beta-silicon nitride in No. 176, C$_{N}$ defect (site 1 of 2), on 1 of 16 sublattice sites / DFT (PBE) (remark: doubtful) / computed largest spacing between adjacent energy levels near the Fermi level 2.529 eV; vs observed: undoped Si3N4 (Fd-3m): band gap = 4.85 eV (powder, soft X-ray emission and absorption)
cesium iodate in No. 160, P$_{O}$ defect, on 1 of 27 sublattice sites / HSE06 hybrid DFT (remark: doubtful) / computed largest spacing between adjacent energy levels near the Fermi level 1.689 eV; vs observed: undoped CsIO3 (R3m): band gap = 4.2 eV (powder)